Calculations on the (11-20) surface of LaYO3 (P3m1) (3.8 Å film) with DFT (PBEsol) yield a computed bandgap of 2.9 eV.
With r2SCAN meta-GGA, we obtain for a hafnium substitutional on tantalum in TaW2Si6 (C2/m) (1 in every 5 substituted) a substitution energy of 0.4 eV.
Calculations on K2TaBiO6 (Fm-3m) with WC yield a V/N of 14 Å3/atom.
With r2SCAN meta-GGA, we obtain for an atomically thin sheet of BN (Fmm2) (1-layer slab) an EA of 0.8 eV. Experimentally, BN (cubic, F-43m) has an electron affinity of -0.3 eV.
With DFT-LDA, we obtain for an atomically thin sheet of MnFeTe2 (P-4m2) (1-layer slab) a cleavage energy of 0.4 J/m^2.
Calculations on a neutral lead-site vacancy (site 2 of 3) in Pb5S3Se2 (C2/m) (30-atom supercell, referenced to the pure elements) with DFT (PBEsol) yield a formation enthalpy of 2.2 eV.
Calculations on the fcc Ti(001) surface (10.3 Å thick layer) with WC yield a computed bandgap of 0.0 eV. When bulk Ti (P63/mmc) is measured, the band gap is 0 eV (a metal, no gap).
With r2SCAN meta-GGA, we obtain for the BaTeO3(001) surface (P2_1/m) (20.3 Å thick layer) an ionization potential of 5.3 eV.
Calculations on Ti2InC (P63/mmc) with DFT (PBEsol) yield an a-axis length of 3.108 angstrom and a unit cell dimension c of 14.03 angstrom. In the lab, Ti2InC (P63/mmc) shows a = 3.133, c = 14.1 Å (211 MAX phase, hexagonal, powder, 300 K, synchrotron XRD).
Calculations on SiGe (R-3m) with DFT-LDA yield a V/N of 21 Å3/atom.
With SevenNet-l3i5 (machine-learned potential), we obtain for the (001) surface of LiAlO2 (P41212) (7.8 Å film) a surface energy of 1.6 J/m^2.
Calculations on CoCuTe4 (P2_1/c) with DFT (PBEsol) yield a V/N of 21 Å3/atom.
Calculations on the (100) face of low cristobalite (SiO2) (7.5 Å thick layer) with DFT (PBEsol) yield a mean NN distance of 1.633 angstrom, a slab thickness d between the centres of the outermost atoms of 4.602 angstrom and a closest atom–atom distance of 1.627 angstrom.
Calculations on a neutral antimony-site vacancy in GaSb (P3m1) (Sb-rich limit, 36-atom supercell) with r2SCAN meta-GGA (remark: doubtful: it includes the strain energy of another functional's geometry) yield a formation enthalpy of 3.0 eV.
With DFT (PBEsol), we obtain for In3GaAsN3 (Pm) a density of states N(E) averaged over approximately E_F ± 0.4 eV of 0.099 states/eV per atom and an energy of mixing ΔE_mix (reference states: In3GaN4 and In3GaAs4, both in space group Pm) of 190.6 meV/atom.
With HSE06@PBE, we obtain for the Li2TaNbO6(11-20) surface (R-3) (7.8 Å thick layer) (remark: doubtful: the cell's symmetry or starting geometry may have kept it from a lower structure) a computed smallest valence-to-conduction band gap at the same k-point of 4.609 eV.
Calculations on HfNi2Si2 (I4/mmm) with DFT (PBEsol) yield a density of states N(E) averaged over approximately E_F ± 0.2 eV of 0.520 states/eV per atom.
With DFT (PBE), we obtain for the TiS(11-20) surface (P-6m2) (6.5 Å thick layer) a surface energy of 1.6 J/m^2.
With DFT (PBE), we obtain for an indium substitutional on lithium in LiAg (R-3m) (1 in every 16 substituted) a density of states N(E) averaged over approximately E_F ± 0.4 eV of 0.333 states/eV per atom.
With PBE0@PBE, we obtain for the MgZnO2(001) surface (I4_1/amd) (4.3 Å thick layer) an EA of 2.6 eV.
With DFT (PBEsol), we obtain for FeNiTi2O6 (R3) a V/N of 10 Å3/atom.
With DFT (PBE), we obtain for BaS2 (C2/c) a hole conductivity effective mass (directional harmonic mean) of 1.423 m₀.
Calculations on GeSb2STe3 (R3m) with rev-vdW-DF2 yield a V/N of 29 Å3/atom.
Calculations on a germanium substitutional on nitrogen in Ga2Al2NP3 (C2) (1 in every 4 substituted) with DFT (PBE) yield a substitution energy of 2.6 eV.